Simulation summary

PET-OMat-S (machine-learned potential) gives orthorhombic Sc$_{2}$Zn$_{2}$Sn (Cmmm, orthorhombic) a formation energy from the elements of -0.47 eV per atom.
HSE predicts that γ-Si3N4 (Fd-3m) has a formation energy from the elements of -1.05 eV per atom. When Si3N4 (Fd-3m) is measured, the formation enthalpy is -776 kJ/mol (powder, oxide melt drop solution calorimetry).
HSE predicts that orthorhombic TiMo$_{5}$CuAg (Pmm2, orthorhombic) (remark: doubtful: it includes the strain energy of another functional's geometry) has a formation energy from the elements of 0.33 eV per atom.
GGA-PBEsol predicts that trigonal ScLaPt$_{2}$Al$_{2}$ (P$\bar{3}$m1, trigonal) has a formation energy from the elements of -1.04 eV per atom.
PET-OMAD-S (machine-learned potential) gives orthorhombic ScGaAl$_{2}$N$_{4}$ (Pmm2, orthorhombic) a formation energy from the elements of -1.27 eV per atom.
RPA@PBEsol gives tetragonal WRu$_{2}$Ni (I4/mmm, tetragonal) (remark: doubtful: it includes the strain energy of another functional's geometry) a formation energy from the elements of 0.06 eV per atom.
LDA predicts that tetragonal Sr$_{4}$ZnTl (P4/mmm, tetragonal) (remark: doubtful: it includes the strain energy of another functional's geometry) has a formation energy from the elements of -0.22 eV per atom.
r²SCAN predicts that HfPd3Au2 (Cmmm) has a formation energy from the elements of -0.60 eV per atom.
MACE-MPA-0 (machine-learned potential) predicts that orthorhombic Ta$_{5}$Pt (Cmmm, orthorhombic) has a formation energy from the elements of -0.23 eV per atom.
GGA-PBEsol predicts that monoclinic ordered Sn$_{0.2}$Si$_{0.2}$Ge$_{0.6}$ (C2/m, monoclinic) has a formation energy from the elements of 0.04 eV per atom.
r2SCAN+D3(BJ) predicts that HgSe (P42/mnm) (remark: doubtful: it includes the strain energy of another functional's geometry) has a formation energy from the elements of -0.22 eV per atom. Measurements on HgSe (cubic, F-43m) find a formation enthalpy of -59 kJ/mol.
rev-vdW-DF2 predicts that monoclinic Pb$_{3}$S$_{2}$Se (C2/c, monoclinic) has a formation energy from the elements of -0.66 eV per atom.
BEEF-vdW gives rhombohedral MgCdZn$_{3}$O$_{5}$ (R3m, rhombohedral) a formation energy from the elements of -1.63 eV per atom.
revTPSS predicts that AlB4P3As2 (R3m) (remark: doubtful: it includes the strain energy of another functional's geometry) has a formation energy from the elements of -0.13 eV per atom.
PET-OMAD-S (machine-learned potential) predicts that orthorhombic ordered Sc$_{0.75}$Ga$_{0.25}$N (Cmmm, orthorhombic) has a formation energy from the elements of -1.58 eV per atom.
r²SCAN gives trigonal ScTi$_{2}$N$_{3}$ (P$\bar{3}$m1, trigonal) (remark: doubtful: two programs disagree under PBEsol) a formation energy from the elements of -2.04 eV per atom.
TM predicts that Y4HfRu (P4/mmm) has a formation energy from the elements of -0.04 eV per atom.
MACE-MPA-0 (machine-learned potential) predicts that monoclinic Y$_{2}$InSc$_{3}$O$_{6}$ (C2/m, monoclinic) has a formation energy from the elements of -2.57 eV per atom.
N12 predicts that cubic CaLuZn$_{4}$ (F$\bar{4}$3m, cubic) has a formation energy from the elements of -0.24 eV per atom.
vdW-DF3-opt1 gives orthorhombic MgCd$_{2}$Zn$_{3}$Se$_{6}$ (Pmm2, orthorhombic) (remark: doubtful: it includes the strain energy of another functional's geometry) a formation energy from the elements of -0.72 eV per atom.
r²SCAN gives hexagonal MgCdZnO$_{3}$ (P6$_{3}$mc, hexagonal) a formation energy from the elements of -1.84 eV per atom.
RPA@r2SCAN gives RbLi2H3 (Immm) a formation energy from the elements of -0.39 eV per atom.
r²SCAN gives trigonal SrCaNI (P$\bar{3}$m1, trigonal) a formation energy from the elements of -1.41 eV per atom.
GGA-PBEsol predicts that orthorhombic Ru$_{3}$CN$_{2}$ (Amm2, orthorhombic) has a formation energy from the elements of 0.62 eV per atom.